At the mBJ level, β-tin(II) sulfide (under biaxial strain of +1% in the (010) plane) shows a computed minimum direct band gap of 1.241 eV. In experiments on unstrained SnS (alpha-SnS, orthorhombic Pnma), the smallest direct gap is 1.3 eV (single crystal, 300 K, spectroscopic ellipsometry).